DFT results

1. NaAuIn2 (Cmcm): linear response in r2SCAN electron-phonon coupling λ in r2SCAN 0.38
2. NaErTi2O6 (Pmc21): r2SCAN+rVV10 largest coupling of a longitudinal thickness vibration 16.6 %, largest longitudinal piezoelectric strain coefficient 21.6 pC/N, largest longitudinal piezoelectric stress coefficient 4.47 C/m², largest transverse coefficient e31,f of a clamped film 2.59 C/m², largest longitudinal piezoelectric voltage coefficient 45.1 mV m/N, largest harvesting figure e31,f²/ε 14.0 GPa
3. face-centered cubic palladium, (211) surface: r2SCAN surface energy 1.76 J/m²; vs experimental value: Pd (fcc, Fm-3m): mean surface energy 2.1 J/m²
4. NdIn₃(BO₃)₄ (R32): r2SCAN (remark: 4f moments left out) magnetic moment 0.00 μB per atom
5. Sr₂BeO₃ (C2/c): HSE06 calculated band gap 5.20 eV
6. TbFe₂Al (P3̄m1): r2SCAN bulk modulus 93 GPa
7. Ca₄Ag₂O₇ (P2₁/c): r2SCAN+U shear modulus 45 GPa, Young's modulus 117 GPa
8. Mg3PtCu2 (P-3m1): r2SCAN formation energy -0.37 eV per atom
9. AgZn₂GaS₄ (I4̄2m): Boltzmann equation in r2SCAN+rVV10 ratio of the best direction's lattice thermal conductivity to the worst's at 300 K by the Boltzmann equation in r2SCAN 1.17, lattice thermal conductivity in its worst direction at 300 K by the Boltzmann equation in r2SCAN 4.09 W/(m K), mean width of the phonons, as a share of their frequency, in r2SCAN with dispersion forces at 300 K 1.5 %, mean lattice thermal conductivity at 300 K by the Boltzmann equation in r2SCAN 4.55 W/(m K)
10. Y₂InGe₂ (P4/mbm): Meep, on r2SCAN wire-grid extinction ratio at 193 nm 14.9 dB, wire-grid transmittance at 193 nm 29 %
11. Pd5In3 (Pbam), (010) surface: r2SCAN surface energy 1.29 J/m²
12. Rh₅Pt₂ (I4/mmm), (001) surface: r2SCAN work function 5.58 eV
13. Mg2SiO4 (Fd-3m): r2SCAN+U (remark: without LO-TO splitting) highest zone-center phonon 833 cm⁻¹; vs experimental value: highest zone-centre phonon 834 cm⁻¹ (Raman)
14. L12 LaPd₃: r2SCAN magnetic moment 0.00 μB per atom
15. Mg3Au2Zn (P-3m1), pH: 7: a Pourbaix diagram (r2SCAN, with tabulated energies of ions and oxides) driving force to decompose in water at pH 7 and 1.23 V 3.48 eV per atom, share of its atoms other than O and H that dissolve or leave as gas at pH 7 and 1.23 V 67 %, volume of the solids with oxygen that it turns into at pH 7 and 1.23 V, over its own 0.0
16. normal spinel magnesium indium oxide: r2SCAN+U formation energy -2.22 eV per atom
17. MgIn₂GeN₄ (I4̄2m): strained cells' stresses (r2SCAN+rVV10) longitudinal modulus, as AMSET was given it 244 GPa
18. Cu₂CdSiTe₂S₂ (C2): DD-r2SCANH with spin-orbit coupling calculated band gap 1.61 eV
19. PmS2 (P21/c): r2SCAN formation energy -2.03 eV per atom
20. In₈Se (I4/mmm): HSE06+D3 formation energy -0.05 eV per atom
21. chalcopyrite cadmium tin phosphide: G0W0 with spin-orbit coupling calculated band gap 1.10 eV; vs experimental value: band gap 1.17 eV
22. Pd₈Ge₂Si (C2/m): r2SCAN phonon-limited resistivity at 300 K along the best direction 13.12 μΩ cm
23. TaNb₂Mo₂ (Cmcm), (010) surface: r2SCAN surface energy 2.61 J/m²
24. Cu₂Al₂Se₃S (C2), (001) surface: r2SCAN surface energy 0.51 J/m²
25. Rb2SiAs2 (Ibam): r2SCAN magnetic moment 0.00 μB per atom
26. CdZn₄Se₄S (R3m), temperature: 300: Boltzmann equation in r2SCAN mean lattice thermal conductivity at 300 K by the Boltzmann equation in r2SCAN 10.31 W/(m K), lattice thermal conductivity in its worst direction at 300 K by the Boltzmann equation in r2SCAN 7.83 W/(m K), ratio of the best direction's lattice thermal conductivity to the worst's at 300 K by the Boltzmann equation in r2SCAN 1.48, mean width of the phonons, as a share of their frequency, in r2SCAN at 300 K 1.0 %, share of the lattice thermal conductivity that is tunnelling between modes at 300 K by the Boltzmann equation in r2SCAN 1.00 %
27. CdGaAsS (R3m): DD-r2SCANH with spin-orbit coupling excess of the least direct gap over the band gap by DD-r2SCANH 0.00 eV
28. Fe6Ge2Si (P-62m), (10-11) surface: r2SCAN surface energy 1.57 J/m²
29. NiPt3O6 (Cmmm): r2SCAN+U largest atomic moment 1.73 μB, magnetisation 0.00 T, lead of parallel spins over the best other order -4 meV per magnetic atom
30. ScNi₂Ge (Fm3̄m): r2SCAN, harmonic lowest optical phonon at Γ (negative if imaginary) by r2SCAN 87 cm⁻¹, highest phonon at Γ without the LO shift by r2SCAN 274 cm⁻¹, lowest phonon among the waves that double the cell (negative if imaginary) by r2SCAN 61 cm⁻¹, most imaginary phonon (negative, or 0 if there is none) by r2SCAN 0 cm⁻¹, top of the phonon spectrum by r2SCAN 283 cm⁻¹, mean phonon frequency by r2SCAN 162 cm⁻¹
31. ScHf₂N₃ (P3̄m1): anisotropic Eliashberg theory in PBEsol superconducting temperature by anisotropic Eliashberg theory 2.4 K
32. Lu₂BeO₄ (Pnma): r2SCAN calculated least direct gap 4.37 eV